Computed values

HfSiO$_{4}$ [P2$_{1}$, no. 4] by HSE06@PBE → calculated E$_{gap}$ 6.34 eV [measured: HfSiO4 (amorphous): band gap = 6.0 eV]
SnSi$_{3}$O$_{8}$ [C2/m, no. 12], +0.5% biaxial strain in the (100) plane by WC → average volume per atom 9.0 A^3/atom
HfSi$_{2}$O$_{6}$ [C222, no. 21] by DFT (PBE) → average volume per atom 17.1 A^3/atom
Sn$_{3}$SiGe$_{4}$ [R3, no. 146] by DFT (PBEsol) → average volume per atom 23.2 A^3/atom
TiAs [P6$_{3}$/mmc, no. 194], -2% biaxial strain in the (0001) plane by DFT (PBE) → average volume per atom 17.1 A^3/atom
Pd$_{5}$NiGe$_{3}$ [Amm2, no. 38] by r2SCAN meta-GGA → average volume per atom 14.6 A^3/atom
AuCu$_{4}$In$_{3}$ [P$\bar{6}$m2, no. 187], on the lattice of AuPd4In3 by DFT (PBEsol) → average nearest-neighbour interatomic distance 2.668 Å, mean Cu-site bond distance (CN = 12) 2.804 Å
Bi$_{2}$O$_{5}$ [Cmmm, no. 65] by DFT (PBEsol) → average volume per atom 16.9 A^3/atom
Hg2BrI [I4mm], +1% biaxial strain in the (110) plane by DFT-LDA → average electron effective mass 0.23 m₀
Ag4SbAs [P4mm], +3% uniaxial strain along [100], other dimensions held by r2SCAN meta-GGA → calculated E$_{gap}$ 0.00 eV
BP [P6$_{3}$/mmc, no. 194] by PW91 → density of states within about 0.2 eV of the Fermi energy 0.264 states/eV per atom, mean carrier speed at the Fermi energy 10.42 10⁵ m/s
Pb$_{2}$ZrTiO$_{6}$ [Pmm2, no. 25], -2.25% biaxial strain in the (001) plane, other dimensions held by SevenNet-0 (machine-learned potential) → energy relative to the unstrained structure 12.35 meV atom⁻¹, average in-plane stress (tensile positive) -6.384 GPa
Zr$_{4}$Co$_{4}$Sb$_{3}$As [P$\bar{4}$3m, no. 215] by RPBE → calculated direct band gap 1.286 eV
GeSn$_{2}$O$_{3}$ [P2$_{1}$/m, no. 11] by DFT (PBEsol) → average volume per atom 16.2 A^3/atom
FePt4Ni3 [P4mm] by r2SCAN meta-GGA (remark: doubtful: it includes the strain energy of another functional's geometry) → formation energy from the elements -0.14 eV per atom
Sr2HfRuO6 [I4/m] by WC → density of states within about 0.2 eV of the Fermi energy 0.269 states/eV per atom, electron spin polarization in an energy window around E$_{F}$ -93.70 %, highest spin magnetic moment among all atomic sites 1.300 Bohr magnetons
CdMnO2 [R-3m], +2.4% biaxial strain in the (0001) plane by DFT (PBE) → calculated E$_{gap}$ 0.00 eV
YSc$_{2}$InN$_{4}$ [Pmm2, no. 25] by PET-OMat-S+D3(BJ) (machine-learned potential) (remark: without LO-TO splitting) → highest phonon wavenumber at q = 0 (without LO–TO splitting) 594 cm^-1
B1 ScN by PBEsol+SOC (remark: doubtful: it includes the strain energy of another functional's geometry) → formation energy from the elements -2.09 eV per atom [measured: formation enthalpy = -75 kcal/mol (298 K)]
Cs2WI6 [Fm-3m] by r2SCAN meta-GGA → formation energy from the elements -0.99 eV per atom
Ca4Cr6WO16 [C2] by PBE+U → highest spin magnetic moment among all atomic sites 2.870 Bohr magnetons
TaNbO$_{5}$ [I4mm, no. 107], at 8 GPa by DFT (PBEsol) → change in cell volume -5.062 %
MgSiNSb [P3m1], +1% uniaxial strain along [0001] by revPBE → average volume per atom 21.0 A^3/atom
Nd2CuO4 [I4/mmm] by DFT (PBEsol) → lattice parameter along the a axis 3.892 Å, lattice constant c 11.75 Å, crystal density 7.765 g/cm3, average nearest-neighbour interatomic distance 2.146 Å, minimum distance from Nd to its nearest neighbors 2.297 Å, longest center-to-vertex distance in the Nd coordination polyhedron 2.595 Å [measured: a = 3.938, c = 12.14 Å (20 K, diffraction), density = 7.3 g/cm³ (tetragonal)]
ZrTaMo$_{2}$Si$_{4}$ [Pmm2, no. 25] by DFT (PBE) → formation energy from the elements -0.21 eV per atom
Mg$_{3}$WO$_{6}$ [R$\bar{3}$, no. 148] by r2SCAN meta-GGA → crystal density 5.386 g/cm3, average nearest-neighbour interatomic distance 1.946 Å, lattice parameter along the a axis 8.615 Å, lattice constant c 10.15 Å, mean Mg-site bond distance (CN = 6) 2.115 Å
FeGe$_{2}$ [Fmmm, no. 69], +2% biaxial strain in the (110) plane by rSCAN → magnetic moment 0.00 μB/atom
Hf$_{6}$TaC$_{4}$N$_{3}$ [R3m, no. 160] by r2SCAN meta-GGA → crystal density 13.30 g/cm3, average nearest-neighbour interatomic distance 2.260 Å, lattice parameter along the a axis 3.245 Å, lattice constant c 55.15 Å, mean Ta-site bond distance (CN = 6) 2.238 Å
BaPbGe$_{2}$O$_{6}$ [P4/mmm, no. 123] by DFT (PBEsol) → bulk modulus B$_{0}$ 169 GPa
MnSnNAs [P3m1] by DFT (PBEsol) → formation energy from the elements 0.12 eV per atom
Ga$_{4}$Sb$_{3}$Bi [P1, no. 1], Cm order with 42% unlike pairs by vdW-DF2 → average volume per atom 34.8 A^3/atom
HfPt$_{7}$Si$_{8}$ [Pm, no. 6] by DFT (PBEsol) → density of states within about 0.4 eV of the Fermi energy 0.345 states/eV per atom